According to PET-OMat-S (machine-learned potential), monoclinic ZnAg2O2 (P2_1/c) ((100) biaxial strain, ε = +1%) has a volume of 15.1 Å³/atom.

At the BLYP level, Nb2O5 (Pmmn) shows a volume of 14.8 Å³/atom. Measurements on Nb2O5 (C2/c) find a volume of 11.91 Å³/atom (diffraction).

At the PET-MAD-S 1.6+D3(BJ) (machine-learned potential) level, pyrite titania shows a longitudinal speed of sound in a polycrystal of 9.536 km/s, a transverse speed of sound in a polycrystal of 5.013 km/s and an elastic Debye temperature of 788.9 K. In the lab, TiO2 (rutile, P42/mnm) shows a longitudinal speed of sound of 9.21 km/s (isotropic polycrystalline average), a transverse speed of sound of 5.04 km/s (isotropic polycrystalline average) and a Debye temperature of 778.1 K (298 K, from elastic constants, Hill average of single-crystal elastic constants, resonance).

At the DFT-LDA level, Sc3In2Ga3 (P-6m2) shows a lattice constant a of 6.309 Å, a lattice constant c of 4.580 Å, a density of 6.035 g/cm³, a mean distance to the nearest neighbour of 2.869 Å, a shortest distance from In to its first shell of neighbours of 2.944 Å and a longest distance from In to its first shell of neighbours of 3.161 Å.